Compound & Symmetry & Case & Theory & Remark & top zone-centre optical mode [1/cm] & experimental value \\
\hline
β-GaS & P63/mmc & +1.5% biaxial strain in the (0001) plane & r2SCAN+D3(BJ) & without LO-TO splitting & 357 & unstrained GaS (β, P63/mmc): highest zone-centre phonon 359.9 cm⁻¹ (298 K, A1g mode, Raman) \\
NbTaAsN & Pc & - & PET-OMat-S (machine-learned potential) & without LO-TO splitting & 749 & - \\
CrSi2 & P6422 & -2.25% biaxial strain in the (0001) plane & DFT-r2SCAN & without LO-TO splitting & 512 & CrSi2 (P6222): highest zone-centre phonon 456 cm⁻¹ (the highest Raman-active mode, at 295 K, by Raman spectroscopy, on a single crystal) \\
ordered AlSb$_{0.25}$As$_{0.75}$ & P$\bar{4}$3m & - & GFN1-xTB (tight binding) & without LO-TO splitting & 363 & - \\
ordered HgSe$_{0.5}$Te$_{0.5}$ & P$\bar{4}$m2 & -1.5% uniaxial strain along [001] & DFT-PBE & without LO-TO splitting & 138 & - \\
Cd$_6$S$_5$Se & P3m1 & - & DFT-PBEsol & without LO-TO splitting & 294 & - \\
rock-salt InN & Fm-3m & - & rev-vdW-DF2 & without LO-TO splitting & 267 & InN (F-43m): highest zone-centre phonon 457 cm⁻¹ (film, Raman scattering) \\
TaSbO5 & Amm2 & - & DFT-PBE & without LO-TO splitting & 845 & - \\
WSiC2 & P63mc & +3% biaxial strain in the (0001) plane & DFT-PBE & without LO-TO splitting & 698 & - \\
In$_2$KCP & P4mm & - & DFT (LDA) & doubtful: it relaxed to a cell whose proportions differ from the given one's by over 8%; without LO-TO splitting & 461 & - \\
AlInCu$_2$O$_4$ & P$\bar{3}$m1 & on the lattice of Cu2GaAlO4 & DFT-PBEsol & without LO-TO splitting & 863 & - \\
TaTiN$_2$ & P3m1 & - & SevenNet-l3i5 (machine-learned potential) & without LO-TO splitting & 519 & - \\
Zn2Cd4SeTe5 & Pmm2 & - & DFT-PBEsol & without LO-TO splitting & 187 & - \\
LiCl & P6$_3$mc & +1.5% shear strain between [0001] and [11-20] & DFT (LDA) & without LO-TO splitting & 378 & LiCl (Fm-3m): highest zone-centre phonon 201 cm⁻¹ (film, far-infrared transmission) \\
ZnCd$_3$S$_3$Se & R3m & - & PET-OMAD-S (machine-learned potential) & without LO-TO splitting & 285 & - \\
zincblende Si$_{0.5}$Ge$_{0.5}$ & - & +1.6% biaxial strain in the (001) plane, other dimensions held & DFT-PBEsol & without LO-TO splitting & 393 & Si0.5Ge0.5 (diamond-type random alloy, Fd-3m): highest zone-centre phonon 490 cm⁻¹ (film, 300 K, Raman scattering) \\
HfZr$_2$O$_6$ & P$\bar{3}$m1 & at 10 GPa & DFT-PBE & without LO-TO splitting & 624 & - \\
Fe$_2$BiLaO$_6$ & R3 & - & PET-OMat-S+D3(BJ) (machine-learned potential) & without LO-TO splitting & 672 & - \\
Mg$_3$SeTe$_2$ & Imm2 & +2.25% biaxial strain in the (010) plane, other dimensions held & DFT-PBEsol & without LO-TO splitting & 267 & - \\
InSe & - & two-dimensional crystal & PET-OMat-S (machine-learned potential) & without LO-TO splitting & 215 & - \\
ordered W$_{0.5}$Mo$_{0.5}$O$_2$ & P$\bar{6}$m2 & - & PET-OMat-S+D3(BJ) (machine-learned potential) & without LO-TO splitting & 716 & - \\
HfSiSe & P4/nmm & +2% biaxial strain in the (001) plane, other dimensions held & DFT-r2SCAN & without LO-TO splitting & 329 & - \\
MnIn2O4 & Fd-3m & +1.5% biaxial strain in the (001) plane, other dimensions held & DFT-PBE & without LO-TO splitting & 505 & - \\
CoPt$_2$Fe & P4/mmm & - & DFT-r2SCAN & without LO-TO splitting & 230 & - \\